First-principles data

crystal  space group  system  method  remark  result  experiment
MgIr₂In  P4/mmm  -  LDA  -  electronic density of states near the Fermi level (within about 0.2 eV) 0.297 states/eV per atom; average band velocity magnitude at EF 8.197 10⁵ m/s  -
Ac₄SeS₃Cl₄  P-43m  -  PBEsol  -  aggregate shear-wave velocity VS 1.947 km s⁻¹; Debye temperature ΘD from the average sound velocity 212.6 K  -
Ga₂AlTe₃  C2/m  -1.2% uniaxial strain along [010]  rVV10  without LO-TO splitting  maximum zone-center phonon frequency (no LO-TO splitting) 356 1/cm  -
HfSnO₄  Cmmm  at 3 GPa  TM  -  atomic volume 12 Å³ per atom  -
chalcopyrite cadmium germanium phosphide  -  -  PBEsol  -  single-crystal elastic constant C33 98.97 GPa; single-crystal elastic constant C44 49.51 GPa; νH 0.285; longitudinal sound velocity vl (polycrystalline) 5.151 km s⁻¹; aggregate shear-wave velocity VS 2.827 km s⁻¹; Debye temperature ΘD from the average sound velocity 334.0 K  Debye temperature 340 K
Ti4AuAg  P4/mmm  -  PBEsol  -  atomic volume 17 Å³ per atom  -
PtAg2Cu3  P2/m  on the lattice of NiAg2Cu3  r2SCAN  -  lowest optical-branch frequency at the BZ center (negative for an imaginary mode) 69.29 1/cm  -
TaSTe  F-43m  -  r2SCAN  without LO-TO splitting  maximum zone-center phonon frequency (no LO-TO splitting) 389 1/cm  -
ScGa₂N₃  Imm2  -  PBEsol  -  low-frequency dielectric constant 12  -
SrCO₃ (strontium carbonate)  R3m  -1% uniaxial strain along [1-100]  PBEsol+D3(BJ)  -  calculated energy gap 4.4 eV  -
ordered WNbS₂Te₀.₅Se₁.₅  Pm  -  rVV10  doubtful: the cell and its end members may not have kept one structure  excess enthalpy over a mechanical mixture of R3m WNbS₂Se₂ and R3m WNbS₂Te₂ 1.910 meV per atom  -
Ba₂Bi₂O₅  P2₁/c  -  r2SCAN  -  low-frequency dielectric constant 36  -
Sc₂MoSi₅  I4mm  -  PET-OMat-S (machine-learned potential)  -  ΔHf -0.3 eV per atom  -
Zr₃Si₅  P-62m  -  PBEsol  -  electronic density of states near the Fermi level (within about 0.2 eV) 0.537 states/eV per atom; GH 44.85 GPa; E_Hill 121.0 GPa; single-crystal elastic constant C11 164.9 GPa; single-crystal elastic constant C12 126.0 GPa; single-crystal elastic constant C13 98.17 GPa  -
ordered Ba₀.₅Sr₀.₅NiO₃  Fm-3m  -  HSE06  doubtful  compression modulus 126 GPa  -
ordered Cs₀.₅Rb₀.₅HSe  Pm  -  PBEsol  -  conduction-band effective mass 0.34 m_e  -
LaRh₂Si₂N  I4/mmm  -  LDA  -  electronic density of states near the Fermi level (within about 0.2 eV) 0.379 states/eV per atom  -
SiO2  Ibam  -3.6% biaxial strain in the (010) plane  r2SCAN  -  total energy per atom referenced to zero strain 10.72 meV per atom; direction-averaged in-plane stress σip (positive for tension) -3.904 GPa  -
Sn₇C  Amm2  -  LAK  -  calculated energy gap 0.0 eV  -
ordered AlP₀.₂As₀.₈  I-4m2  -  PBEsol  -  low-frequency dielectric constant 11  -
TiAgGa₂  P4/mmm  -  PBEsol  -  electronic density of states near the Fermi level (within about 0.2 eV) 0.437 states/eV per atom; average band velocity magnitude at EF 4.880 10⁵ m/s; GH 56.21 GPa; E_Hill 146.0 GPa; single-crystal elastic constant C11 179.7 GPa; single-crystal elastic constant C12 87.84 GPa  -
ordered ScSi₀.₅Ge₀.₅Se₃  R3  -4.5% biaxial strain in the (0001) plane  r2SCAN+D3(BJ)  -  strain along the (0001) plane normal 2.772 %  -
ZnAl₂SnN₄  I-4  -  mBJ  -  hole effective mass (harmonic mean over directions) 0.806 m_e  -
CaSiO2S  P4mm  -  r2SCAN  -  conduction-band effective mass 0.33 m_e  -